Calculated properties

Calculations on B2 RuSc (Pm-3m) with PBE yield an average DOS within approximately ±0.2 eV of the Fermi level of 0.938 states/eV per atom, an average band velocity magnitude at EF of 5.149 10⁵ m/s, an intraband plasma frequency ωp (isotropic average) of 7.323 eV and a product of resistivity and electron mean free path, averaged over directions of 6.407 10⁻¹⁶ Ω m². With PBE, we obtain for ZrNbF6 (Fm-3m) (+0.5% biaxial strain in the (111) plane) a lattice parameter a of 8.362 angstrom, a theoretical density of 3.387 g/cm³, an average nearest-neighbor distance ⟨dNN⟩ of 2.085 angstrom, a shortest Zr nearest-neighbour distance of 2.083 angstrom, a d_max from Zr to its first coordination shell of 2.083 angstrom and an out-of-plane strain ε⊥ for the (111) orientation of -0.910 %. With rev-vdW-DF2, we obtain for 2H-WSe₂ ((0001) in-plane biaxial strain of -1%) (remark: without LO-TO splitting) a top zone-centre optical mode of 303 cm⁻¹. In the lab, unstrained WSe2 (P63/mmc) shows a highest zone-centre phonon of 310 cm⁻¹ (resonant Raman scattering). With PBEsol, we obtain for monoclinic ordered Ge₀.₂₅Si₀.₇₅O₂ (C2, no. 5) a theoretical density of 2.668 g/cm³, an average nearest-neighbor distance ⟨dNN⟩ of 1.633 angstrom, a lattice parameter a of 7.115 angstrom, a lattice parameter b of 7.110 angstrom, a unit cell dimension c of 7.011 angstrom and a β angle of the conventional unit cell of 90.26 degrees. Calculations on Bi2O3 (P-421c) with PBE+D3(BJ) (remark: doubtful: it includes the strain energy of another functional's geometry) yield a heat of formation of -1.24 eV/atom. Experimentally, Bi2O3 (monoclinic, P21/c) has a formation enthalpy of -574 kJ/mol (298 K). Calculations on BiScO3 (Pm-3m) with PBE yield a theoretical density of 7.401 g/cm³, an average nearest-neighbor distance ⟨dNN⟩ of 2.207 angstrom, a lattice parameter a of 4.076 angstrom and a shortest Bi nearest-neighbor distance of 2.882 angstrom. Calculations on hexagonal AlCu₄Si (P6̄m2, no. 187) with SevenNet-0 (machine-learned potential) yield an isotropic shear modulus μ (Hill approximation) of 11.20 GPa, a Young's modulus (Voigt–Reuss–Hill average) of 32.65 GPa, a second-order elastic constant C11 of 180.0 GPa, a second-order elastic constant C12 of 139.1 GPa, a second-order elastic constant C13 of 87.49 GPa and a second-order elastic constant C33 of 186.3 GPa. Calculations on monoclinic Al₂Ga₆NP₇ (Pm, no. 6) ((100) in-plane biaxial strain of +0.8%) with PBE yield a hole effective mass (harmonic mean over directions) of 0.223 mₑ, a strain energy per atom of 1.179 meV per atom and an average in-plane normal stress (+ tensile, − compressive) of 1.366 GPa. With PW91, we obtain for monoclinic In₂GeSiO₇ (Cm, no. 8) ((010) in-plane biaxial strain of -2%) a calculated band-gap energy of 2.57 eV. With PBEsol, we obtain for rutile TiO2 (P42/mnm) (remark: without LO-TO splitting) a top zone-centre optical mode of 795 cm⁻¹. In experiments on TiO2 (P42/mnm), the highest zone-centre phonon is 826 cm⁻¹ (rutile, Raman-active B2g mode). With r2SCAN+rVV10, we obtain for orthorhombic NbRuO₄ (Cmmm, no. 65) a calculated band-gap energy of 0.00 eV. Calculations on trigonal ordered Sn₀.₁₂₅Si₀.₈₇₅C (P3m1, no. 156) (+3% [112̄0] uniaxial strain, lateral dimensions fixed) with GFN1-xTB (tight binding) yield a strain energy per atom of 12.22 meV per atom and a uniaxial tensile stress (negative in compression) of 11.06 GPa.